Simulation summary

Within PBEsol, Nb3VAs4Te4 (space group C2) (at 8 GPa) is found to have an atomic volume of 18.7 Å^3/atom.

WMo2SnSe8 (space group P3m1) (on the lattice of WMo2VSe8) was studied in HSE06+D3(BJ), where its density of states within about 0.4 eV of the Fermi energy equals 0.157 states/eV per atom.

ZrCrSi4C6 (space group Pmm2) was studied in r2SCAN, where its magnetic moment equals 0.15 Bohr magnetons per atom.

ordered Sr0.5Ca0.5N2 (space group C2) (external pressure of 6 GPa) was studied in HSE06, where its calculated band-gap energy equals 0.00 eV.

LaSc4Ga5 (space group P4/mmm) was studied in AM05 (remark: doubtful: it includes the strain energy of another functional's geometry), where its enthalpy of formation equals -0.63 eV/atom.

YScTi2V2Ir4 (space group C222) (ε_biax = -4.5% in the (001) plane, all other strains zero) was studied in HSE06, where its calculated band-gap energy equals 0.00 eV.

Within N12, arsenopyrite-type rhodium diantimonide (uniaxial strain ∥ [100]: +1.2%) is found to have a strain energy of 1.251 meV per atom and a uniaxial stress σ (positive in tension) of 1.694 GPa.

Pb2H3I (space group P-3m1) was studied in PET-OMat-S (machine-learned potential), where its enthalpy of formation equals 0.16 eV/atom.

Within PBEsol, SrNb2O6 (strontium metaniobate) (space group P-31m) is found to have an atomic volume of 14.2 Å^3/atom. Experimentally, SrNb2O6 (P21/c) has a volume of 13.18 Å³/atom (diffraction).

Zr2AgNiCu2In2 (space group P-4m2) was studied in PET-OMat-S (machine-learned potential), where its single-crystal elastic constant C44 equals 66.81 GPa, its Poisson's ratio (Voigt–Reuss–Hill average) equals 0.330, its longitudinal acoustic velocity (polycrystalline average) equals 4.536 km/s, its S-wave velocity of the polycrystalline material equals 2.287 km/s and its Debye temperature from elastic wave velocities equals 295.9 K.

CoSc2O (space group R-3m) was studied in r²SCAN+rVV10, where its enthalpy of formation equals -1.56 eV/atom.

NaLiMoO4 (space group I-4) was studied in r2SCAN, where its enthalpy of formation equals -2.26 eV/atom.